Simulation summary

In3GaSe2S2 (Pm) was studied in PBE+D3, where its mean electron effective mass equals 0.12 m_e.
The Si_Sb defect (site 2 of 2) in Ge3Sb2Se6 (R3m) (dopant: Si, 25%) was studied in rVV10, where its lattice constant a equals 3.987 Å, its lattice constant c equals 61.35 Å, its mean distance from the doped site to its 6 nearest neighbours equals 2.775 Å and its change in volume per atom equals -3.126 %.
The (11-20) surface plane of In4AlP3As2 (R3m) (t_film = 4.1 Å) was studied in LDA, where its ionization energy equals 5.56 eV.
Within PBEsol, Ta substituting for Cr in CrSi2 (I4/mmm) (1 in 9) is found to have a lattice constant a of 3.081 Å, a lattice constant c of 7.564 Å, a mean distance from the doped site to its 10 nearest neighbours of 2.558 Å and a change in volume per atom of 3.032 %.
Within r2SCAN, the (10-10) surface plane of zirconium(III) nitride (P63/mmc) (t_film = 5.5 Å) is found to have a surface energy of 2.09 J/m2.
In experiments on Si3N4 (phase not stated), the mean surface energy is 1.8 J/m² (clean powder). Within PBE, the (0001) surface plane of beta-trisilicon tetranitride (t_film = 5.9 Å) is found to have a surface energy of 2.57 J/m2.
Within PBE, LiMg6GaO8 (P4/mmm) is found to have a lattice constant a of 4.233 Å and a lattice constant c of 8.489 Å.
The (100) surface plane of TaVN (P4/nmm) (t_film = 4.6 Å) was studied in r2SCAN, where its work function equals 3.91 eV.
The (11-20) surface plane of Cd2PI (P3m1) (t_film = 4.3 Å) was studied in revTPSS, where its electron affinity equals 3.19 eV.
The (010) surface plane of zinc metatitanate (Pna21) (t_film = 5.1 Å) was studied in rigid-ion Morse (force field) (remark: doubtful), where its surface energy equals 1.66 J/m2.
Within PBE, the Al_W⁰ defect (next to 8 Al and 4 Ni) in W2NiAl5 (P4/mmm) (32-atom host supercell, chemical potentials taken from the elemental phases) (remark: doubtful: it includes the strain energy of another functional's geometry) is found to have a formation energy of -0.02 eV.
Within PBE, InAlO3 (R3c) (remark: doubtful: it includes the strain energy of another functional's geometry) is found to have a formation energy of -2.21 eV/atom.
Within AM05, TiCrN2 (P-6) is found to have a density of states within about 0.4 eV of the Fermi level of 0.417 states/eV per atom and a largest spin moment on one atom of 0.020 μB.
LiCoF4 (P21/c) was studied in PBE+U (remark: not the ground state), where its net magnetic moment equals 0.67 μB/atom.
Within PBE, the Cl_O defect (site 3 of 3) in ordered Mg0.8Zn0.2O (R-3m) (1-in-20 replacement) is found to have a lattice constant a of 3.058 Å, a lattice constant c of 37.84 Å, a mean distance from the doped site to its 6 nearest neighbours of 2.412 Å and a change in volume per atom of 4.975 %.
Within PBEsol, the Va_Ge⁰ defect (site 2 of 2) in ordered Ge0.125Si0.875 (Pm) (32-atom supercell, Ge-rich conditions) is found to have a formation energy of 3.35 eV.
As measured, MoCo2B4 (Immm) has a volume of 8.34 Å³/atom (diffraction). MoCo2B4 (Immm) was studied in r2SCAN, where its volume equals 8.1 Å³/atom.
B2CTe (R3m) was studied in PBEsol, where its density of states within about 0.2 eV of the Fermi level equals 0.206 states/eV per atom and its mean Fermi velocity equals 8.488 10⁵ m/s.
The (100) surface plane of ordered Zr0.5Ti0.5Si (Pmn21) (t_film = 5.5 Å) was studied in PBE (remark: doubtful: it includes the strain energy of another functional's geometry), where its surface energy equals 1.84 J/m2.
The (110) surface plane of NiCu (C2/m) (t_film = 4.7 Å) was studied in PBEsol, where its density of states within about 0.2 eV of the Fermi level equals 1.388 states/eV per atom and its largest spin moment on one atom equals 0.521 μB.
The (110) surface plane of rock-salt rubidium bromide (t_film = 14.5 Å) was studied in PBE, where its electron affinity equals 1.64 eV.
Within PET-OMat-S (machine-learned potential), the Co_Cu defect in cubic copper diselenide (1-in-8 replacement) is found to have a substitution energy of -0.72 eV.
NaBi (P4/mmm) was studied in PET-MAD-S 1.6 (machine-learned potential), where its volume equals 28.3 Å³/atom.
Measurements on ZrO2 (monoclinic, P21/c) find a mean surface energy of 2.9 J/m² (surface enthalpy, hydrated surface, averaged over facets, calorimetry on nanoparticles). The (010) surface plane of monoclinic zirconium(IV) oxide (P21/c) (t_film = 7.8 Å) was studied in PET-MAD-S 1.6 (machine-learned potential), where its surface energy equals 2.56 J/m2.
Within PBE, the Va_As⁰ defect (next to 1 Ga and 3 In) in ordered In0.8Ga0.2As (Cm) (30-atom simulation cell) is found to have a mean outward shift of the defect site's first shell of neighbours of -0.167 Å and a largest shift of a host atom of 0.646 Å.
Experiment gives LaCuOS (P4/nmm) a band gap of 3.1 eV (298 K). LaCuOS (P4/nmm) was studied in RPBE, where its computed smallest direct gap equals 1.723 eV.
I substituting for Te in tetradymite-type Sb2SeTe2 (R-3m) (1 in 14) was studied in PBE+D3(BJ), where its lattice constant a equals 4.230 Å, its lattice constant c equals 28.99 Å, its mean distance from the doped site to its 3 nearest neighbours equals 3.181 Å and its change in volume per atom equals 1.071 %.
Zn7CdS2Se2Te4 (Pm) was studied in PET-OMat-S (machine-learned potential), where its transverse speed of sound in a polycrystal equals 2.094 km/s and its elastic Debye temperature equals 233.7 K.
Measurements on Ge3N4 (phase not stated) find a formation enthalpy of -65.3 kJ/mol (298 K). beta-trigermanium tetranitride (P63/m) was studied in MACE-MPA-0 (machine-learned potential), where its formation energy equals -0.11 eV/atom.
Within r2SCAN, the (110) surface of TaNbN2 (Cmc21) (12.3 Å film) is found to have a work function of 2.88 eV.
The Ga_Zn defect (site 1 of 2) in CdZn2O3 (P3m1) (1-in-8 replacement) was studied in PBE, where its substitution energy equals -0.89 eV.
Measurements on In2S3 (R-3c) find a = 6.561, c = 17.57 Å (diffraction). Measurements on In2S3 (β, I41/amd) find a density of 4.61 g/cm³. Within PBEsol, In2S3 (R-3c) is found to have a lattice constant a of 6.566 Å, a lattice constant c of 17.58 Å, a density of 4.946 g/cm³, a mean distance to the nearest neighbour of 2.554 Å and a shortest distance between two atoms of 2.554 Å.